## Sb2O5 in P21/c
PBEsol results
calculated VBM–CBM gap: 0.44 eV
measured: Sb2O5 (phase not stated): band gap 3.0 eV (anodic passive film on the metal)

## PbGeSi4N8 in I-4, no. 82
PBEsol results
effective mass of electrons: 0.41 mₑ

## PtTe2, sheet
MS2 results
ionization energy: 4.79 eV

## MoCoNi2 in F-43m, no. 216
BLYP results
density of states within about 0.2 eV of the Fermi energy: 1.157 states/eV per atom
Fermi velocity averaged over the Fermi surface: 1.891 10⁵ m/s
spin polarization ratio near the Fermi energy: 20.89 %
largest local magnetic moment (spin contribution): 0.699 Bohr magnetons

## SnAg2Cd in Fm-3m, no. 225, at p = 12 GPa
PBE results
volume per atom: 18.5 Å³/atom

## OsSbS in P2_1/c, no. 14
PBEsol results
average distance from the Os site to its 3 nearest neighbors: 2.348 Å

## Sn2ZnTe3 in P-3m1, no. 164
r2SCAN results
remark: doubtful
density of states within about 0.2 eV of the Fermi energy: 0.168 states/eV per atom

## CoSi in Fm-3m, no. 225
PW91 results
density of states within about 0.2 eV of the Fermi energy: 0.706 states/eV per atom

## Cd2SeSO8 in Pm, no. 6, -1% biaxial strain parallel to (001)
PBE results
remark: doubtful
hole eff. mass (directional harmonic avg.): 2.232 mₑ

## AuCu2Sn in Amm2, no. 38, +1% biaxial strain parallel to (001)
PET-OMat-S (machine-learned potential) results
ΔE vs. the undeformed cell: 0.666 meV atom⁻¹
average in-plane normal stress (+ tensile, − compressive): 0.597 GPa

## Ge4InBi3Te10 in Pm, no. 6
rev-vdW-DF2 results
remark: doubtful: the gap is so narrow that the bands may be crossed or inverted
calculated VBM–CBM gap: 0.02 eV

## Co3PtTe4 in P2/m, no. 10
MACE-MPA-0 (machine-learned potential) results
remark: without LO-TO splitting
top zone-centre optical mode: 199 1/cm

## B2 NiAl in Pm-3m, no. 221, +0.75% biaxial strain parallel to (111)
PET-MAD-S 1.6 (machine-learned potential) results
volume per atom: 11.9 Å³/atom
measured: unstrained NiAl (Pm-3m): volume 11.96 Å³/atom (diffraction)

## LiSrLaHf3O9 in P3m1, no. 156
PBE results
remark: doubtful
E_f: -3.28 eV/atom

## hexagonal Laves phase NbFe2, FM spin arrangement
r2SCAN results
net magnetic moment μ: 1.47 μ_B/atom

## NaMnO2 in P-1, -3.6% biaxial strain in the (001) plane
PBEsol results
remark: doubtful
calculated VBM–CBM gap: 1.10 eV